DFT results

1. Fr2MoOCl5(1 0 0) slab (#107), thickness t = 7.3 Å: hybrid DFT (HSE06) largest single-site spin moment (m_max) 0.483 Bohr magnetons
2. TlF, film, in (010) orientation,, ~9 Å thick, outermost Tl replaced by K: rVV10 calculated min. direct gap 3.461 eV
3. Nb4IrPd3Si4 (#6), zirconium-for-niobium substitution (site 3 of 4), 1 in every 8 substituted: DFT (r2SCAN) unit-cell parameter a 6.466 Å, cell parameter along the b axis 3.793 Å, c-axis length 7.406 Å, mean distance between the dopant and its 13 nearest neighbours 2.925 Å, per-atom volume change ΔV/V_0 0.965 %
4. Y4RuIr2 (#166), neutral interstitial hydrogen, supercell of 28 atoms: HSE12s electronic DOS in a window of about ±0.4 eV centered on the Fermi energy 0.434 states/eV per atom
5. CaMgYZn(1 1 0) slab (#99), thickness t = 5.0 Å: r2SCAN+SOC (remark: doubtful: it includes the strain energy of another functional's geometry) surface energy 0.8 J m-2
6. pyrite-type PdN2 (#205), lithium-for-palladium substitution, 1 in every 16 substituted: DFT (PBEsol) (remark: doubtful) substitutional energy -1.3 eV
7. La4PdNi (#124), neutral lanthanum self-interstitial, supercell of 24 atoms: DFT (r2SCAN) electronic DOS in a window of about ±0.4 eV centered on the Fermi energy 1.035 states/eV per atom
8. Ca3Cu2Zn2Sb4 (#164): DFT-LDA electronic DOS in a window of about ±0.4 eV centered on the Fermi energy 0.114 states/eV per atom
9. SrPtAl2Si (#107): DFT (PBEsol) lowest zone-center optical phonon frequency (negative if imaginary) 116.0 cm⁻¹
10. Hf5ZrSn2Ge (#38): DFT (r2SCAN) average distance from Zr to its 11 nearest neighbors 3.099 Å
11. Mg2Ge2SbAs2P (#5): MS2 average volume per atom 25 A^3/atom
12. Mn2CoO6, free-standing 2D crystal: hybrid DFT (HSE06) calculated largest gap near E_F 2.884 eV, calculated ε(lowest unoccupied) − ε(highest occupied) 2.884 eV, largest single-site spin moment (m_max) 2.793 Bohr magnetons
13. hcp Ba (#194): DFT (r2SCAN) average volume per atom 66 A^3/atom [lab value: Ba (Im-3m): volume 63.44 Å³/atom (300 K, diffraction)]
14. ilmenite-type MgSiO3, beryllium-for-silicon substitution, 1 in every 14 substituted: hybrid DFT (HSE06) substitutional energy 6.6 eV
15. InGaBSb3 (#44): PET-MAD-S 1.6 (machine-learned potential) arithmetic mean of the Voigt and Reuss shear moduli 30.92 GPa, Young's modulus E in the Hill approximation 78.74 GPa, isotropic Poisson ratio (VRH) 0.273, empirical Vickers hardness estimate 4.669 GPa, longitudinal sound speed in the polycrystalline material 4.128 km/s, transverse acoustic velocity v_T in polycrystalline form 2.305 km/s
16. Pb2CdSnSe4 (#160): SG4 (remark: doubtful: it includes the strain energy of another functional's geometry) formation energy per atom -0.5 eV atom⁻¹
17. ZnV2O4 (#156), neutral oxygen vacancy defect (site 5 of 12), supercell size: 42 atoms, reference: pure elements: DFT (r2SCAN) defect formation enthalpy ΔH_f 6.0 eV
18. Zr2TiGeO8 (#21), neutral titanium self-interstitial, supercell of 48 atoms: r2SCAN+D3(BJ) total spin moment m_s of the cell 2 Bohr magnetons, largest single-site spin moment (m_max) 0.379 Bohr magnetons
19. TaW (#146): EAM (force field) ΔH_mix from the Pm-3n end members Ta and W -22.74 meV/atom
20. ordered Hf0.5Zr0.5S2 (#15), free-standing 2D crystal, layer number N = 1: rVV10 energy of cleavage 0.4 J m-2
21. CaAl2Te4(1 0 0) slab (#97), thickness t = 12.0 Å: hybrid DFT (HSE06) calculated min. direct gap 2.518 eV
22. Ti2W2Ru6CoNi5 (#121): PET-OMat-S (machine-learned potential) arithmetic mean of the Voigt and Reuss shear moduli 106.6 GPa, Young's modulus E in the Hill approximation 277.9 GPa, maximum zone-centre vibrational frequency of the computational cell 261.2 cm⁻¹, energy of mixing ΔE_mix (reference states: TiWRu3Co3 and TiWRu3Ni3, both in space group P-4m2) -1.915 meV/atom, isotropic Poisson ratio (VRH) 0.303, longitudinal sound speed in the polycrystalline material 5.783 km/s
23. Ba8Sr6Ir(0001) slab (#148), thickness t = 14.1 Å: mBEEF WF 2.5 eV
24. MnCo4In3 (#12): hybrid DFT (HSE06) calculated E_g 0.0 eV